| crystal | symmetry | case | functional | remark | E_f [eV/atom] | lab value |
|---|---|---|---|---|---|---|
| Mg2Ag5 intermetallic | C2/m | - | PBE | - | -0.2 | - |
| SnSi2O6 | C2 | - | PBE | - | -2.3 | - |
| ordered W0.5Mo0.5O2 | Cmmm | - | PBE | doubtful: it includes the strain energy of another functional's geometry | -1.9 | - |
| TaNbAsP | Imm2 | - | PBEsol | doubtful: it includes the strain energy of another functional's geometry | -0.8 | - |
| BiSbSe3 | R3m | sheet, 1 layer | r2SCAN+D4 | doubtful: it includes the strain energy of another functional's geometry | -0.3 | - |
| dilithium carbonate | P21/m | - | SevenNet-0 (machine-learned potential) | - | -1.9 | Li2CO3 (C2/c): formation enthalpy = -1215.9 kJ/mol (298 K) |
| ordered Sn0.625Si0.375 | P-43m | - | MS2 | doubtful: it includes the strain energy of another functional's geometry | 0.2 | - |
| orthorhombic PtSi | Pnma | - | LDA | doubtful: it includes the strain energy of another functional's geometry | -0.7 | formation enthalpy = -120 kJ/mol (298.15 K) |
| hafnon (hafnium(IV) silicate) | - | - | PBE | - | -3.1 | formation enthalpy = -2050 kJ/mol (powder, 298 K, drop solution calorimetry) |
| TiWO4 | P-421m | - | PBEsol | doubtful: it includes the strain energy of another functional's geometry | -2.5 | - |
| ordered Ge0.1Si0.9 | Cm | - | LDA | - | 0.0 | - |
| HfZrCSi | Pmc21 | - | PBEsol | - | -0.5 | - |
| lithium metatantalate | Cmcm | - | PBEsol | - | -2.6 | LiTaO3 (hexagonal, R3c): formation enthalpy = -1419.2 kJ/mol (298 K) |
| Cu3TaSe2S2 | Cmm2 | - | rSCAN | doubtful: it includes the strain energy of another functional's geometry | -0.7 | - |
| HgIn2S4 | Fd-3m | - | PBE | - | -0.5 | - |
| Co2Ag2SiGe3 | Pm | - | PBE | doubtful: it includes the strain energy of another functional's geometry | 0.0 | - |
| ordered ZnSe0.5Te0.5 | P2 | - | MACE-MPA-0 (machine-learned potential) | - | -0.4 | - |
| Ga4AlAs2P2Sb | Cm | - | PBE+D3(BJ) | doubtful: it includes the strain energy of another functional's geometry | -0.3 | - |
| In2GaAl3Sb6 (indium gallium aluminum antimonide) | Cm | - | LDA | - | -0.1 | - |
| TiMo intermetallic | Cmmm | - | SCAN | doubtful: it includes the strain energy of another functional's geometry | -0.1 | - |
| thallium gallium selenide | I4/mcm | - | PBE | - | -0.6 | - |
| antifluorite Be2B | Fm-3m | - | PBE | - | 0.0 | formation enthalpy = -16.7 kcal/mol, or -0.241 eV/atom (298 K) |
| In6AsP2Sb3 | P31m | - | PBE | - | -0.1 | - |
| La4Mn2FeCoSn4 | I-42m | - | PBE | - | -0.4 | - |
| MgHf2O5 (magnesium hafnium oxide) | Cmcm | - | MACE-MPA-0 (machine-learned potential) | - | -3.5 | - |
| 2H-niobium(IV) sulfide | - | - | r2SCAN | doubtful: it includes the strain energy of another functional's geometry | -1.2 | NbS2 (phase not stated): formation enthalpy = -356 kJ/mol (298.15 K) |
| ordered Ta0.5Nb0.5P | Imm2 | - | PBEsol | doubtful: it includes the strain energy of another functional's geometry | -1.1 | - |
| Rb2KAsCl6 | Fm-3m | - | SevenNet-l3i5+D3(BJ) (machine-learned potential) | - | -1.6 | - |
| AuGa intermetallic | Pnma | - | r2SCAN | - | -0.2 | - |
| ordered W0.5Mo0.5S2 | Cmmm | - | PBE | doubtful: it includes the strain energy of another functional's geometry | -0.5 | - |
| ZrRuSi2 (zirconium ruthenium silicide) | Pmc21 | - | PET-OMat-S (machine-learned potential) | - | -0.5 | - |
| Nb5CrGa2 | P-4m2 | - | PET-OMat-S (machine-learned potential) | - | -0.1 | - |